Simulation summary

Formula	Symmetry	Case	Functional	Remark	top zone-centre optical mode [cm⁻¹]	observed
In$_{2}$S$_{3}$ (indium sulfide)	R$\bar{3}$m, #166	-	DFT-LDA	without LO-TO splitting	291	In2S3 (beta, I41/amd): highest zone-centre phonon 368 cm⁻¹ (300 K, Raman)
Hg$_{3}$SeTe$_{2}$	P3m1, #156	-	DFT-LDA	without LO-TO splitting	167	-
ordered In$_{0.25}$Ga$_{0.75}$Sb	R3m, #160	-	GGA-PBE	without LO-TO splitting	201	-
CaAgAs	P6$_{3}$/mmc, #194	same cell size and shape as CaAuAs	GGA-PBE	without LO-TO splitting	220	-
SrAlSnH	P3m1, #156	-	GGA-PBEsol	without LO-TO splitting	1264	-
ScAsSe$_{2}$Te	-	2D sheet, same cell size and shape as ScSbSe$_{2}$Te	GGA-PBE	doubtful: differences from other cells or methods may come from unequal k-meshes, smearings or other settings; without LO-TO splitting	236	-
B2 MgSc	Pm$\bar{3}$m, #221	same cell size and shape as MgLu	rev-vdW-DF2	without LO-TO splitting	227	-
ScGaAl2N4	Pm	-	PET-MAD-S 1.6 (machine-learned potential)	without LO-TO splitting	743	-
BSb (boron antimonide)	-	2D sheet	DFT-LDA	without LO-TO splitting	731	-
Li$_{2}$SbNbO$_{6}$	R$\bar{3}$, #148	+0.75% strain applied along the [0001] axis	MACE-MPA-0 (machine-learned potential)	without LO-TO splitting	798	-
Cs$_{2}$VPbI$_{6}$	Fm$\bar{3}$m, #225	-	GGA-PBEsol	without LO-TO splitting	179	-
ordered W$_{0.5}$Mo$_{0.5}$Se$_{2}$	P$\bar{6}$m2, #187	+3% biaxial strain parallel to (0001)	vdW-DF-cx	without LO-TO splitting	333	-
In4PSb3	P-4m2	-	DFT-LDA	without LO-TO splitting	280	-
AuBiAsCl	R3m, #160	-	MACE-MPA-0 (machine-learned potential)	doubtful: it relaxed to a cell whose proportions differ from the given one's by over 8%; without LO-TO splitting	192	-
zinc-blende indium phosphide	-	+1% equibiaxial strain in (001), other strain components zero	Vashishta (force field)	without LO-TO splitting	305	unstrained InP (zinc blende (B3), F-43m): highest zone-centre phonon 306.9 cm⁻¹ (confocal micro-Raman)
Nb$_{2}$PtNiSi$_{2}$	P2$_{1}$/m, #11	-	SevenNet-l3i5 (machine-learned potential)	without LO-TO splitting	395	-
ordered GaP$_{0.25}$As$_{0.75}$	P$\bar{4}$m2, #115	same cell size and shape as Al$_{4}$PAs$_{3}$	GGA-PBEsol	without LO-TO splitting	343	-
BaAlSiH	P3m1, #156	+2% biaxial strain parallel to (10$\bar{1}$0)	GGA-PBEsol	without LO-TO splitting	1221	-
ordered Hf$_{0.5}$Ti$_{0.5}$N	Pmmn, #59	-	PET-OMat-S (machine-learned potential)	without LO-TO splitting	654	-
zinc-blende gallium bismuthide	F$\bar{4}$3m, #216	-	DFT-LDA	without LO-TO splitting	185	-
TiTaC$_{2}$	P4/mmm, #123	-	PET-OMat-S (machine-learned potential)	without LO-TO splitting	622	-
Au$_{2}$CuIn$_{3}$	P$\bar{3}$m1, #164	-	SevenNet-l3i5 (machine-learned potential)	without LO-TO splitting	190	-
MgGeN$_{2}$ (magnesium germanium nitride)	P3m1, #156	-	GGA-PBEsol	without LO-TO splitting	817	-
Sr$_{2}$WTeO$_{8}$	I$\bar{4}$, #82	-	SevenNet-0 (machine-learned potential)	without LO-TO splitting	852	-